LiAlO2 (space group P3m1) / PBEsol0 / calculated minimum direct band gap 4.249 eV
Ge3Si3N8 (space group C2), +2.4% biaxial strain in the (010) plane, other dimensions held / PBE / calculated minimum direct band gap 2.323 eV
magnesium tin nitride (MgSnN2) (space group R3m), ε_[0001] = +3%, uniaxial / HSE06 / calculated minimum direct band gap 0.562 eV; vs experiment: unstrained MgSnN2 (alloy, Fm-3m): band gap 2.3 eV
LiKH2O2 (space group Pm), -1% (100) biaxial strain / PBE / calculated minimum direct band gap 3.063 eV
scandium bismuth oxide (ScBiO3) (space group R3c) / revPBE / calculated minimum direct band gap 3.278 eV
wurtzite aluminium antimonide, +2% (10-10) biaxial strain, out-of-plane dimension fixed / HSE06@PBE / calculated minimum direct band gap 1.404 eV; vs experiment: unstrained AlSb (zincblende, F-43m): smallest direct gap 2.22 eV
tin platinum sulfide (SnPtS4) (space group P2/m), -1% (100) biaxial strain / GW (G₀W₀@PBE) / calculated minimum direct band gap 1.878 eV
t-elemental selenium, pressurized to 4 GPa / GLLB-SC / calculated minimum direct band gap 0.793 eV; vs experiment: Se (P3221) at ambient pressure: smallest direct gap 1.95 eV (at an unstated temperature)
GaIn3Se3S (space group P3m1), +1.5% (0001) biaxial strain / HSEsol / calculated minimum direct band gap 0.760 eV
lanthanum orthotantalate (LaTaO4) (space group P-4m2) / MS2 / calculated minimum direct band gap 2.874 eV
carbon (C) (space group Fd-3m) / GW (G₀W₀@PBE) / calculated minimum direct band gap 7.390 eV; vs experiment: smallest direct gap 7.12 eV (diamond, onset of direct absorption, natural diamond, optical absorption)
beta-gallium monosulfide, -1.5% (0001) biaxial strain / PBE+D3(BJ) / calculated minimum direct band gap 2.040 eV; vs experiment: unstrained GaS (P63/mmc): smallest direct gap 2.92 eV (modulated reflectance at room temperature)
aluminium nitride (AlN) (space group F-43m) / PBEsol / calculated minimum direct band gap 4.200 eV; vs experiment: AlN (F-43m): smallest direct gap 5.93 eV (film, spectroscopic ellipsometry)
magnesium zinc oxide (MgZnO2) (space group Pm), -2% (010) biaxial strain / vdW-DF-cx / calculated minimum direct band gap 1.807 eV; vs experiment: MgZnO2 (alloy, P63mc): band gap 4.5 eV (film)
cadmium zinc telluride (CdZn2Te3) (space group P3m1) / r²SCAN / calculated minimum direct band gap 1.342 eV
YGaAlN3 (space group P21), +2.4% uniaxial strain along [010] / HSE06@PBE / calculated minimum direct band gap 4.177 eV
magnesium mercury selenide (MgHgSe2) (space group R3m), -1% (10-10) biaxial strain / HSE06@PBE / calculated minimum direct band gap 1.120 eV
B4N3As (space group P-6m2) / HSEsol / calculated minimum direct band gap 0.408 eV
SbTaC2 (space group R3m) / HSE06 / calculated minimum direct band gap 2.041 eV
matlockite (PbFCl) (space group P4/nmm) / GLLB-SC / calculated minimum direct band gap 5.978 eV; vs experiment: band gap 5.2 eV (single crystal, reflection spectroscopy)
zinc-blende cadmium monosulfide (space group F-43m) / LDA / calculated minimum direct band gap 1.155 eV; vs experiment: band gap 2.42 eV (sphalerite, 298 K)
gallium aluminum antimonide (Ga5AlSb6) (space group P3m1) / HSE06 / calculated minimum direct band gap 0.929 eV
MgSnS2, sheet / HSE06 / calculated minimum direct band gap 2.466 eV
GaIn2BN4 (space group Cm), at 6 GPa / HSE06@PBE / calculated minimum direct band gap 1.415 eV
barium strontium titanium oxide (Ba2SrTi3O9) (space group Amm2), -1.6% (001) biaxial strain / PBEsol / calculated minimum direct band gap 2.156 eV
indium gallium nitride (InGaN2) (space group P3m1), ε_[11-20] = -3%, uniaxial / GLLB-SC / calculated minimum direct band gap 0.920 eV; vs experiment: In0.5Ga0.5N (alloy, wurtzite, P63mc): band gap 1.75 eV (film, 295 K, optical absorption)
titanium nitride fluoride (TiNF) (space group F-43m) / r²SCAN / calculated minimum direct band gap 2.652 eV
α-quartz germanium(IV) oxide (space group P3221), -2% (10-10) biaxial strain / HSE06@PBE / calculated minimum direct band gap 5.121 eV; vs experiment: unstrained GeO2 (hexagonal, quartz type, P3121): band gap 6.6 eV
potassium lithium tantalum oxide (KLiTa2O6) (space group R3) / PW91 / calculated minimum direct band gap 2.944 eV
zinc scandium aluminum sulfide (ZnScAlS4) (space group R3m), pressurized to 4 GPa / LDA / calculated minimum direct band gap 1.241 eV
Sn3GeO4 (space group Cm), pressurized to 2 GPa / LDA / calculated minimum direct band gap 1.572 eV
scandium gallium aluminum oxide (ScGaAl2O6) (space group R3) / PW91 / calculated minimum direct band gap 4.691 eV